* HfTiSe4 (P-4m2, No. 115), at a pressure of 4 GPa: DFT (PBEsol) cell volume per atom 21 Å³ per atom
* SnTiS2Se2 (P3m1, No. 156): PBE+D3(BJ) cell volume per atom 21 Å³ per atom
* Ti6AlSiC4 (P-6m2), +2% uniaxial strain along [1-100]: DFT (PBE) cell volume per atom 13 Å³ per atom
* SnVS3Se (P3m1, No. 156): PBE+D3(BJ) cell volume per atom 19 Å³ per atom
* MoAlB3 (Cm, No. 8): DFT (PBEsol) cell volume per atom 10 Å³ per atom
* FePt2Pd (P4/mmm, No. 123): DFT (PBEsol) (remark: not the ground state) cell volume per atom 14 Å³ per atom
* Sn3Ge3Si4 (Imm2), +1.5% uniaxial strain along [010]: PBEsol+SOC cell volume per atom 25 Å³ per atom
* MnZn3 (P-6m2, No. 187): DFT-LDA (remark: not the ground state; doubtful) cell volume per atom 12 Å³ per atom; vs measured: MnZn3 (Pm-3m): volume 14.38 Å³/atom (diffraction)
* Ba2SrTi3O9 (Cm, No. 8): DFT (PBEsol) cell volume per atom 12 Å³ per atom
* CuPt-ordered InGaP2 (R3m): optB88-vdW cell volume per atom 24 Å³ per atom
* PtZnSeTe (P4/mmm), +1.2% uniaxial strain along [110]: PET-MAD-S 1.6 (machine-learned potential) cell volume per atom 21 Å³ per atom
* Co2Ni2SiGe (P3m1, No. 156): SevenNet-l3i5 (machine-learned potential) cell volume per atom 11 Å³ per atom
* GaAl2As3 (P3m1, No. 156): DFT (PBEsol) cell volume per atom 23 Å³ per atom
* hcp Pt (P63/mmc), +3% biaxial strain in the (0001) plane: MACE-MPA-0 (machine-learned potential) cell volume per atom 16 Å³ per atom; vs measured: unstrained Pt (Fm-3m): volume 15.08 Å³/atom (diffraction)
* 2H-MoTe2 (P6_3/mmc, No. 194), under uniaxial strain of +1% in the [11-20] direction: rev-vdW-DF2 cell volume per atom 26 Å³ per atom; vs measured: unstrained MoTe2 (P63/mmc): volume 24.96 Å³/atom (diffraction)
* ZrV2N3 (I4/mmm, No. 139): MACE-MPA-0 (machine-learned potential) cell volume per atom 10 Å³ per atom
* Cd3SeTe2 (P3m1, No. 156): DFT (PBEsol) cell volume per atom 32 Å³ per atom
* SnSi3Ge4 (Amm2, No. 38): GFN1-xTB (tight binding) cell volume per atom 24 Å³ per atom
* BiSbSeTe2 (C2/m, No. 12), C2/m-type order, 56% pairs of dissimilar atoms: PBEsol+D3(BJ) cell volume per atom 29 Å³ per atom
* ZrSSe (R3m, No. 160): rev-vdW-DF2 cell volume per atom 24 Å³ per atom
* MnTe (F-43m, No. 216), at a pressure of 3 GPa: DFT (PBEsol) cell volume per atom 28 Å³ per atom; vs measured: MnTe (P63/mmc) at ambient pressure: volume 25.25 Å³/atom (diffraction)
* YTaCu2Si4 (P4mm, No. 99): DFT (PBEsol) cell volume per atom 16 Å³ per atom
* Ti2CuAl3 (Cm, No. 8), biaxially strained by -0.75% in the (010) plane: EAM (force field) cell volume per atom 16 Å³ per atom
* LaBi2FeO6 (R3, No. 146): DFT (PBE) cell volume per atom 15 Å³ per atom
* InBP2 (P-4m2, No. 115), biaxially strained by +4.5% in the (001) plane: DFT (PBEsol) cell volume per atom 18 Å³ per atom
* Ru2N (R-3m, No. 166): PW91 cell volume per atom 11 Å³ per atom
* W3CrO12 (Cm), at 5 GPa: PET-OMat-S (machine-learned potential) cell volume per atom 14 Å³ per atom
* InAl3N4 (P3m1, No. 156), at a pressure of 15 GPa: PET-OMat-S (machine-learned potential) cell volume per atom 11 Å³ per atom
* CdZnC4N4S4 (I-4, No. 82), under uniaxial strain of -1.2% in the [001] direction: PET-OMAD-S (machine-learned potential) cell volume per atom 20 Å³ per atom
* LiI (P6_3mc, No. 186): DFT (PBEsol) cell volume per atom 32 Å³ per atom; vs measured: LiI (Fm-3m): volume 27.00 Å³/atom (diffraction)
* Cd2SSe (P3m1, No. 156): Stillinger-Weber (force field) cell volume per atom 26 Å³ per atom
* Rb3VO3F2 (Fmm2, No. 42): PBE+U cell volume per atom 21 Å³ per atom